Calculated properties

crystal; symmetry; lab value; theory; result
TiPN₃; Pmc2₁; -; r²SCAN; "pressure derivative of the highest zone-centre vibrational frequency 5.21 cm⁻¹ per GPa; Gruneisen parameter of the highest-frequency Gamma-point phonon 0.21; pressure derivative of the highest Raman-active phonon frequency 5.21 cm⁻¹ per GPa; hydrostatic bulk modulus 47 GPa; maximum phonon frequency ω_max at the Gamma point (no NAC) 1186 cm⁻¹"
CaAgP; P6̄2m; -; r²SCAN; "pressure derivative of the highest zone-centre vibrational frequency 6.13 cm⁻¹ per GPa; Gruneisen parameter of the highest-frequency Gamma-point phonon 1.66; pressure derivative of the highest Raman-active phonon frequency 6.13 cm⁻¹ per GPa; minimum Grüneisen parameter of zone-center modes above 50 cm⁻¹ 1.04; hydrostatic bulk modulus 73 GPa; maximum phonon frequency ω_max at the Gamma point (no NAC) 269 cm⁻¹"
geikielite (magnesium titanium trioxide); -; highest zone-centre phonon = 714 cm⁻¹ (powder, 293 K, Raman spectroscopy); r²SCAN; "pressure derivative of the highest zone-centre vibrational frequency 3.80 cm⁻¹ per GPa; Gruneisen parameter of the highest-frequency Gamma-point phonon 0.94; pressure derivative of the highest Raman-active phonon frequency 3.80 cm⁻¹ per GPa; minimum Grüneisen parameter of zone-center modes above 50 cm⁻¹ 0.78; hydrostatic bulk modulus 177 GPa; maximum phonon frequency ω_max at the Gamma point (no NAC) 717 cm⁻¹"
behierite (tantalum orthoborate); -; -; r²SCAN; "pressure derivative of the highest zone-centre vibrational frequency 4.46 cm⁻¹ per GPa; Gruneisen parameter of the highest-frequency Gamma-point phonon 1.31; pressure derivative of the highest Raman-active phonon frequency 4.46 cm⁻¹ per GPa; minimum Grüneisen parameter of zone-center modes above 50 cm⁻¹ -4.49; hydrostatic bulk modulus 295 GPa; maximum phonon frequency ω_max at the Gamma point (no NAC) 1004 cm⁻¹"
SrGeSeS; P2₁; -; r2SCAN+rVV10; "pressure derivative of the highest zone-centre vibrational frequency 5.92 cm⁻¹ per GPa; Gruneisen parameter of the highest-frequency Gamma-point phonon 0.70; pressure derivative of the highest Raman-active phonon frequency 5.92 cm⁻¹ per GPa; minimum Grüneisen parameter of zone-center modes above 50 cm⁻¹ -0.08; hydrostatic bulk modulus 36 GPa; maximum phonon frequency ω_max at the Gamma point (no NAC) 308 cm⁻¹"
Pt2CdZn; P4/mmm; -; r²SCAN; "pressure derivative of the highest zone-centre vibrational frequency 2.45 cm⁻¹ per GPa; Gruneisen parameter of the highest-frequency Gamma-point phonon 2.06; pressure derivative of the highest Raman-active phonon frequency 1.56 cm⁻¹ per GPa; minimum Grüneisen parameter of zone-center modes above 50 cm⁻¹ 2.06; hydrostatic bulk modulus 175 GPa; maximum phonon frequency ω_max at the Gamma point (no NAC) 208 cm⁻¹"
zirconium orthogermanate; I4₁/amd; ZrGeO4 (I41/a): highest zone-centre phonon = 802 cm⁻¹ (powder, Raman spectroscopy); r²SCAN; "pressure derivative of the highest zone-centre vibrational frequency 5.90 cm⁻¹ per GPa; Gruneisen parameter of the highest-frequency Gamma-point phonon 1.36; pressure derivative of the highest Raman-active phonon frequency 5.90 cm⁻¹ per GPa; minimum Grüneisen parameter of zone-center modes above 50 cm⁻¹ -9.22; hydrostatic bulk modulus 210 GPa; maximum phonon frequency ω_max at the Gamma point (no NAC) 909 cm⁻¹"
CuZn2GaS4; Pmn21; -; r²SCAN; "pressure derivative of the highest zone-centre vibrational frequency 6.30 cm⁻¹ per GPa; Gruneisen parameter of the highest-frequency Gamma-point phonon 1.41; pressure derivative of the highest Raman-active phonon frequency 6.30 cm⁻¹ per GPa; minimum Grüneisen parameter of zone-center modes above 50 cm⁻¹ -1.00; hydrostatic bulk modulus 81 GPa; maximum phonon frequency ω_max at the Gamma point (no NAC) 363 cm⁻¹"